When trigonal Nb2C (space group No. 164) (biaxially strained by -1% in the (11-20) plane) is calculated with HSE06 hybrid DFT, the calculated band gap E_g is 0.00 eV. Experimentally, unstrained NbC0.5 (alloy, orthorhombic) has a band gap of 0 eV (a metal, no gap).
We ran HSE06 hybrid DFT on tetragonal Hf3Ge2 (space group No. 127) (under 2.5 GPa pressure) and found that its calculated band gap E_g is 0.00 eV. As measured, Hf3Ge2 (P4/mbm) at ambient pressure has a band gap of 0 eV (metallic, no gap).
We ran r2SCAN meta-GGA on hexagonal Pt7Ge3Si (space group No. 187) (remark: doubtful: it relaxed to a cell whose proportions differ from the given one's by over 8%) and found that its calculated band gap E_g is 0.00 eV.
When thortveitite-type In2Si2O7 ((010) in-plane biaxial strain of -4.5%, no out-of-plane cell relaxation) is calculated with AK13, the calculated band gap E_g is 5.08 eV.
When monoclinic SrCaCu4O6 (space group No. 11) is calculated with PBEsol+DMFT, the calculated band gap E_g is 1.11 eV.
When tetragonal Zr4N2O5 (space group No. 108) is calculated with HSE06 hybrid DFT, the calculated band gap E_g is 3.61 eV.
When cubic ZrRuCo4 (space group No. 216) (biaxially strained by +2% in the (001) plane) is calculated with DFT (PBEsol), the calculated band gap E_g is 0.00 eV.
When tetragonal MgTiZn (space group No. 129) is calculated with HSE06 hybrid DFT, the calculated band gap E_g is 0.00 eV.